We ran r²SCAN on the MgPtIn(100) surface [I4mm, #107] (15.6 Å film) and found that its work function φ is 3.92 eV. We ran PBEsol on the ZnVO3(001) surface [Pnma, #62] (10.1 Å film) and found that its work function φ is 4.67 eV. We ran WC on the gamma-FeSi2(110) surface (3.8 Å film) and found that its work function φ is 4.74 eV. Experiment gives FeSi2 (Cmce) a work function of 4.7 eV (film, ultraviolet photoelectron spectroscopy). When the Ta2W4Mo(010) surface [Cm, #8] (11.2 Å film) is calculated with HSE06, the work function φ is 4.83 eV. We ran PBEsol on the BaMgPt2Al(100) surface [I-4m2, #119] (6.4 Å film) and found that its work function φ is 3.57 eV. When the (010) surface of La2FeGe4 [Amm2] (8.7 Å film) is calculated with HSE06 (remark: doubtful), the work function φ is 3.86 eV. When the HfCrRuAl(110) surface [F-43m, #216] (11.0 Å film) is calculated with PBEsol, the work function φ is 4.43 eV. We ran PBEsol on the Zr4CoPt(100) surface [I422, #97] (6.5 Å film) and found that its work function φ is 3.14 eV. We ran HSE06 on the Rh2Si(001) surface [Pnma, #62] (11.1 Å film) and found that its work function φ is 4.70 eV. When the RuIr4Co3(110) surface [P4/mmm, #123] (9.3 Å film) is calculated with N12 (remark: doubtful), the work function φ is 4.87 eV. We ran WC on the (001) surface of K3WS4 [I-43m] (19.0 Å film) and found that its work function φ is 3.07 eV. When the Cu6Zn(11-20) surface [R-3, #148] (10.1 Å film) is calculated with PBEsol, the work function φ is 4.52 eV. When a film, in (10-10) orientation, of Zr6CO2 (about 15 Å thick (on the ordered crystal's own axes), with Se for the outermost O) is calculated with PBEsol, the work function φ is 3.74 eV. We ran r²SCAN on a film, in (10-10) orientation, of FePt2 (about 13 Å thick, with Mn for the outermost Fe) and found that its work function φ is 4.92 eV. We ran LDA on a (100) film of PtSi (about 8 Å thick, with Ge for the outermost Si) and found that its work function φ is 5.06 eV. When the double perovskite Ba2CaReO6(100) surface [I4/m, #87] (5.9 Å film) is calculated with optB88-vdW, the work function φ is 2.90 eV. We ran PBEsol on the V3Mo(100) surface [Immm, #71] (9.0 Å film) and found that its work function φ is 4.00 eV. When the (001) surface of Ti8In [I4/mmm] (5.9 Å film) is calculated with SG4, the work function φ is 3.74 eV. When the Pd8InAl2(100) surface [C2/m, #12] (12.9 Å film) is calculated with HSE12, the work function φ is 4.36 eV. We ran r²SCAN on the (100) surface of Ti5Au2Al [I4/mmm] (4.0 Å film) and found that its work function φ is 3.85 eV. We ran r²SCAN on the (11-20) surface of Ta3VN4 [P-6m2] (4.3 Å film) and found that its work function φ is 4.11 eV. We ran r2SCAN+D3(BJ)-ATM on the CaZn4Al2(101) surface [I4/mmm, #139] (4.1 Å film) and found that its work function φ is 4.54 eV. When a (001) film of BaNiGe (about 8 Å thick (on the ordered crystal's own axes), with Sn for the outermost Ge) is calculated with WC, the work function φ is 3.89 eV. We ran optPBE-vdW on a neutral O vacancy (2-fold site) in a sheet of WMo2O8 (33-atom cell) (remark: doubtful) and found that its work function φ is 6.15 eV. When the YB2C(010) surface [Pbam, #55] (10.2 Å film) is calculated with HSE06, the work function φ is 3.28 eV. When the Sr2TcO4(001) surface [I4/mmm, #139] (12.8 Å film) is calculated with r2SCAN+rVV10, the work function φ is 2.00 eV. When the CaZn3Ga(100) surface [I4mm, #107] (8.3 Å film) is calculated with r²SCAN, the work function φ is 3.44 eV. When the LaTi2Ga4(101) surface [I4/mmm, #139] (12.7 Å film) is calculated with HSE06, the work function φ is 4.35 eV. When the HfTi2Si2(100) surface [P4/mbm, #127] (3.4 Å film) is calculated with r2SCAN+SOC, the work function φ is 4.01 eV. When the C54 RuAl2(010) surface (10.0 Å film) is calculated with PBEsol, the work function φ is 4.82 eV. We ran PBEsol on the WPt4Cu3(100) surface [I4/mmm, #139] (3.9 Å film) and found that its work function φ is 5.26 eV. We ran rSCAN on the Al(001) surface (6.0 Å film) (remark: doubtful) and found that its work function φ is 4.54 eV. As measured, it has a work function of 4.41 eV (fcc, (001) face).